First-principles data

Within RPA@r²SCAN, Ca2MgO3 (space group No. 164) is found to have a formation energy of -3.1 eV atom⁻¹.
Within r2SCAN meta-GGA, BaAs2Bi (space group C2/m) is found to have a formation energy of -0.7 eV atom⁻¹.
SrHfPd2 (space group No. 123) was studied in DFT-LDA, where its formation energy equals -0.7 eV atom⁻¹.
MgTaIr2 (space group No. 139) was studied in OFR2, where its formation energy equals -0.6 eV atom⁻¹.
LaRuIn5 (space group No. 123) was studied in r2SCAN meta-GGA, where its formation energy equals -0.4 eV atom⁻¹.
Pt2Se3Te (space group No. 156) was studied in rev-vdW-DF2, where its formation energy equals -0.3 eV atom⁻¹.
Within DFT-LDA, CsHBrI (space group Pm) is found to have a formation energy of -1.2 eV atom⁻¹.
Ti2Ru4IrAl3 (space group P4mm) was studied in PET-OMat-S (machine-learned potential), where its formation energy equals -0.8 eV atom⁻¹.
Within DFT-LDA, Zn4SSeTe2 (space group No. 160) is found to have a formation energy of -0.4 eV atom⁻¹.
LuInF4 (space group C2/c) was studied in GGA-PBEsol, where its formation energy equals -3.2 eV atom⁻¹.
ZnCN2 (space group R-3m) was studied in PET-OMat-S (machine-learned potential), where its formation energy equals -0.1 eV atom⁻¹.
Within r2SCAN meta-GGA, NbNi3 (space group Pm-3n) is found to have a formation energy of -0.2 eV atom⁻¹. When NbNi3 (δ) is measured, the formation enthalpy is -0.33 eV/atom.
Within MS0, CsRbHfCl2I4 (space group No. 8) is found to have a formation energy of -1.7 eV atom⁻¹.
Within RPA@r²SCAN, RbSnAs (space group No. 160) is found to have a formation energy of -0.4 eV atom⁻¹.
Within PET-OMat-S (machine-learned potential), Co2FeGa (space group P4/mmm) is found to have a formation energy of -0.2 eV atom⁻¹. Experimentally, Co2FeGa (Fm-3m) has a formation enthalpy of -103.2 kJ/mol (powder, 298 K, high-temperature direct synthesis calorimetry).
MnRuAs4 (space group No. 10) was studied in r2SCAN meta-GGA (remark: doubtful), where its formation energy equals -0.3 eV atom⁻¹.